TlInSe2 (I4/mcm): calculated and measured properties

Volume. Calculations give 29.16 Å³/atom with MACE-MPA-0 (machine-learned potential), 25.99 Å³/atom with PET-OMAD-S (machine-learned potential), 26.56 Å³/atom with HSE06+D3, 28.82 Å³/atom with r2SCAN meta-GGA, 29.8 Å³/atom with DFT (PBE), 29.85 Å³/atom with PET-OMat-S (machine-learned potential), 28.89 Å³/atom with PET-MAD-S 1.6 (machine-learned potential) and 24.73 Å³/atom with DFT-LDA. Experiment gives 27.77 Å³/atom (diffraction).

C11. Calculations give 33.82 GPa with DFT (PBE), 32.2 GPa with PET-OMat-S (machine-learned potential), 43.31 GPa with r2SCAN meta-GGA and 55.03 GPa with DFT-LDA. Experiment gives 42.11 GPa (single crystal, ultrasonic pulse-echo overlap).

Band gap. Calculations give 0.93 eV with HSE06+D3, 0.00 eV with revPBE+D3(BJ), 0.83 eV with HSE06 hybrid DFT, 0.00 eV with LDA (VWN), 0.74 eV with DFT (PBE), 1.03 eV with DD-r2SCANH with spin-orbit coupling, 0.16 eV with DFT-LDA, 0.00 eV with DFT (PBEsol), 0.94 eV with GW (G₀W₀@PBE), 1.04 eV with r2SCAN meta-GGA, 0.67 eV with r2SCAN+rVV10, 0.80 eV with DD-RSH-CAM with spin-orbit coupling and 0.00 eV with PBE+D3. In the lab it is 1.21 eV (single crystal, indirect) and 1.1 eV.